## ZrAsSe [C2/m]
r2SCAN results
calculated Eg: 0.00 eV

## MnFeIn2 [P4/mmm]
HISS results
remark: doubtful: it relaxed to a cell whose proportions differ from the given one's by over 8%
magnetization M: 1.71 μB/atom

## RhNiSi4 [R-3m]
HSE06 results
calculated Eg: 0.00 eV

## SiTeS [Ima2]
r2SCAN+D4 results
formation energy from the elements: -0.40 eV per atom

## Pt3In [Cmmm]
BEEF-vdW results
electronic density of states near the Fermi level (within about 0.2 eV): 0.600 states/eV per atom
Fermi velocity averaged over the Fermi surface: 4.243 10⁵ m/s
ΔE relative to Pm-3m: 74.84 meV/atom

## Hf4ZnCu [P4/mmm]
HSE06 results
V/N: 19.5 Å3/atom

## FeAl [Pm-3m]
HSEsol results
electronic density of states near the Fermi level (within about 0.2 eV): 0.755 states/eV per atom
spin polarization near the Fermi level: -84.43 %
maximum local spin moment: 1.020 Bohr magnetons
lab value: ordered moment 0 μB (for Fe)

## RhAuCu4 [F-43m]
optB86b-vdW results
electronic density of states near the Fermi level (within about 0.2 eV): 0.420 states/eV per atom

## SnTiMoS5Se [Cm]
r2SCAN+rVV10 results
mean interatomic distance between titanium and its 6 nearest neighbouring atoms: 2.444 angstrom
mean interatomic distance between molybdenum and its 6 nearest neighbouring atoms: 2.451 angstrom

## LaNi2P2 [I4/mmm], +2% biaxial strain in the (001) plane
AM05 results
V/N: 15.1 Å3/atom
lab value: unstrained LaNi2P2 (I4/mmm): volume 15.47 Å³/atom (diffraction)

## Ta2MoPd [Fm-3m]
PET-OMat-S (machine-learned potential) results
B0: 207 GPa

## HoCo3B2 [P6/mmm], +3% uniaxial strain along [11-20], other dimensions held
HSE06 results
calculated Eg: 0.00 eV